crystal & symmetry & method & C33 [GPa] & C44 [GPa] & C66 [GPa] & measured \\
\hline
α-quartz-type gallium arsenate & P3_121, no. 152 & rev-vdW-DF2 & 95.9 & 26.0 & 15.8 & C33 = 103.5 GPa (single crystal, Brillouin spectroscopy), C44 = 30.7 GPa (single crystal, Brillouin spectroscopy), C66 = 19.2 GPa (experiment quoted from Cambon et al.) \\
samarium scandate & Pnma, no. 62 & B3LYP & 294 & 86.5 & 106 & - \\
L12 Pt3Co & - & vdW-DF3-opt2 & 333 & 121 & 121 & C44 = 102 GPa (L12 ordered (Cu3Au type), single crystal, 300 K, inelastic neutron scattering) \\
titanite (calcium titanium silicate) & C2/c, no. 15 & HSE06+D3 & 269 & 53.7 & 72.4 & - \\
A15 niobium-tin & Pm-3n, no. 223 & AM05 & 235 & 36.8 & 36.8 & C44 = 39.6 GPa (300 K) \\
BaV2O6·H2O & P2_12_12_1, no. 19 & GGA-PBEsol & 35.7 & 12.9 & 25.1 & - \\
rutile magnesium fluoride & P4_2/mnm, no. 136 & BLYP & 185 & 50.2 & 83.8 & C33 = 201 GPa (single crystal), C44 = 55.2 GPa (single crystal, 298 K, ultrasonic pulse), C66 = 97.8 GPa (single crystal, 298 K, ultrasonic pulse) \\
D88 pentatitanium trisilicide & - & r²SCAN+rVV10 & 290 & 104 & 93.6 & C33 = 268 GPa (hexagonal Ti5Si3, 298 K), C44 = 93 GPa (hexagonal Ti5Si3, 298 K), C66 = 89.3 GPa (single crystal, rectangular parallelepiped resonance) \\
cubic sodium chlorate & - & r²SCAN+D3 & 64.4 & 13.4 & 13.4 & C44 = 11.8 GPa (cubic, single crystal) \\
α-zirconium & P6_3/mmc, no. 194 & MS2 & 175 & 34.9 & 48.5 & C33 = 166 GPa (experimental value quoted from Landolt-Börnstein), C44 = 32 GPa (single crystal, ultrasonic), C66 = 35.5 GPa (hexagonal, single crystal, 298 K) \\
lithium tetraborate & I4_1cd, no. 110 & GGA-PBEsol & 37.9 & 52.2 & 54.9 & C33 = 53.9 GPa (single crystal), C44 = 57.3 GPa (tetragonal), C66 = 48.2 GPa (single crystal, 298 K, plate resonance) \\
Ti3SiC2 & P63/mmc & HSE & 397 & 170 & 155 & - \\
cubic perovskite strontium germanate & - & LAK & 314 & 166 & 166 & - \\
C-type yttrium oxide & - & rev-vdW-DF2 & 214 & 75.0 & 75.0 & C44 = 67 GPa (cubic, single crystal, 298 K) \\
spinel cadmium chromium selenide & Fd-3m, no. 227 & r²SCAN+rVV10 & 99.3 & 37.4 & 37.4 & - \\
AlTi2N & P6_3/mmc, no. 194 & vdW-DF2 & 264 & 114 & 107 & - \\